Simulation summary

Crystal  Symmetry  System  experimental value  Theory  Remark  Result
NbCd3  Pm-3m, #221  -  -  HSE  -  electronic density of states near the Fermi level (within about 0.2 eV) 0.326 states/eV per atom; Fermi-surface average of v_F 6.450 10⁵ m/s
Cu3GeS4  Pmn21, #31  lattice fixed to that of Ag3GeS4  -  r²SCAN  -  electronic density of states near the Fermi level (within about 0.4 eV) 0.726 states/eV per atom
CTe2 (carbon ditelluride)  Pa-3, #205  -  -  rev-vdW-DF2  -  G_VRH 3.13 GPa; Young's modulus (Voigt–Reuss–Hill average) 8.30 GPa; c11 11.67 GPa; c12 6.11 GPa; c44 3.39 GPa; ν (Hill average) 0.326
CaSn4Se5  R-3m, #166  -  -  GGA-PBEsol  -  volume 26 Å³/atom
Bi12ZrO20 sillenite  -  -  -  HSE  -  volume 16 Å³/atom
RhAgP2O8  C2/m, #12  biaxially strained by +3% in the (001) plane  -  r²SCAN  -  maximum distance from O to its first-shell neighbors 1.572 Å; out-of-plane strain ε_⊥ for the (001) orientation -2.589 %
In3GaAl2As6  Cm  -1.2% biaxial strain in the (001) plane  -  HSE  -  lattice parameter a 13.63 Å; unit cell dimension b 4.106 Å; c lattice constant 11.87 Å; mass per unit volume 5.065 g/cm3; average nearest-neighbor distance 2.486 Å; shortest bond length from Ga to its first coordination sphere 2.433 Å
Ta3B4  Immm, #71  +1.5% uniaxial strain parallel to [001]  Ta3B4 (Immm): a = 3.133 Å (on the paper's own axes); unstrained Ta3B4 (δ, orthorhombic, Immm): density 13.6 g/cm³ (theoretical density)  r²SCAN  -  lattice parameter a 3.129 Å; unit cell dimension b 3.274 Å; c lattice constant 14.23 Å; mass per unit volume 13.35 g/cm3; average nearest-neighbor distance 2.076 Å; shortest bond length from B to its first coordination sphere 1.830 Å
HgSc2Zr  P4/mmm, #123  -  -  r2SCAN+rVV10  -  electronic density of states near the Fermi level (within about 0.2 eV) 0.918 states/eV per atom; Fermi-surface average of v_F 2.659 10⁵ m/s
ZnGeSe  P3m1  -  -  r²SCAN  -  electronic density of states near the Fermi level (within about 0.2 eV) 0.312 states/eV per atom; Fermi-surface average of v_F 8.241 10⁵ m/s
Zr3AlO  Cmcm  +1.5% biaxial strain in the (001) plane  -  HSE  -  theoretical energy gap 0.0 eV
Zn3CdHgSeTe4  Pm, #6  +1.5% uniaxial strain parallel to [010]  -  r²SCAN  -  maximum distance from Hg to its first-shell neighbors 2.812 Å; average transverse strain -0.468 %
Fe5Pt3  I4/mmm, #139  -  -  HSE  doubtful: the run may have ended in a false, metastable or unconverged electronic or spin state  frequency of the lowest Γ-point optical mode (negative values denote imaginary frequencies) -446.4 cm⁻¹
Sn4PbSe5  I4/m, #87  +1.2% uniaxial strain parallel to [100]  -  r²SCAN  -  E_strain 1.094 meV atom⁻¹; uniaxial stress (+ tensile, − compressive) 1.080 GPa
Ca2AgBiSe4  P2/m, #10  -  -  optPBE-vdW  doubtful  m_e* 0.26 m_e
LaCe2Sn3Bi6  C2/m, #12  +3% uniaxial strain parallel to [010]  -  GGA-PBEsol  -  electronic density of states near the Fermi level (within about 0.4 eV) 1.701 states/eV per atom; E_strain 4.331 meV atom⁻¹; uniaxial stress (+ tensile, − compressive) 1.538 GPa
MoRe2B4  Immm, #71  -  -  r²SCAN  -  electronic density of states near the Fermi level (within about 0.2 eV) 0.466 states/eV per atom
Sc3VHf3N8  R-3m, #166  -  -  GGA-PBEsol  -  volume 11 Å³/atom
CaZn3O4  Cm, #8  -  -  r²SCAN  -  formation energy per atom -2.0 eV per atom
CsBH2F2  Imm2, #44  -  -  AFQMC  -  cohesive energy 3.988 eV per atom
Rb2TlAs  Amm2  -  -  HSE  -  volume 41 Å³/atom
ZrSn3S8  P3m1, #156  -  -  r2SCAN+D3(BJ)  -  mass per unit volume 4.241 g/cm3; average nearest-neighbor distance 2.567 Å; lattice parameter a 3.661 Å; c lattice constant 23.74 Å; mean bond length between the Zr site and its 6 nearest neighbours 2.561 Å
KBaAs  P-62m, #189  -  -  r²SCAN  -  θ_D^el 192.4 K
Rh8Ni  I4/mmm, #139  -  -  r2SCAN-L  -  electronic density of states near the Fermi level (within about 0.2 eV) 1.557 states/eV per atom
GaPbBi2  Fm-3m, #225  -  -  SevenNet-l3i5 (machine-learned potential)  -  c11 32.62 GPa; c12 41.83 GPa; c44 -3.37 GPa
Pd6Ag2B  Fm-3m, #225  -  -  HSEsol  -  theoretical energy gap 0.0 eV
C2N2S2  P212121  on the lattice of C2N2Se2  -  AK13  -  theoretical energy gap 3.1 eV
In3Al2B3P8  P222, #16  biaxially strained by +2% in the (010) plane  -  GGA-PBEsol  -  reciprocal of the direction-averaged inverse hole effective mass 0.251 m_e; E_strain 6.556 meV atom⁻¹; mean in-plane normal stress in the tension-positive convention 2.854 GPa
TlYbBr3  Pm-3m, #221  -  -  HSE  -  mass per unit volume 5.749 g/cm3
Cr4NiGaC2  P-6m2, #187  +1.5% uniaxial strain parallel to [11-20]  -  r²SCAN  doubtful: two programs disagree under PBEsol  k at 589 nm 3.850
FeSb2O6  P-31c, #163  -  -  r²SCAN  -  formation energy per atom -1.5 eV per atom
Ru3PtAl4  Pmmm, #47  -  -  r²SCAN  -  electronic density of states near the Fermi level (within about 0.2 eV) 0.494 states/eV per atom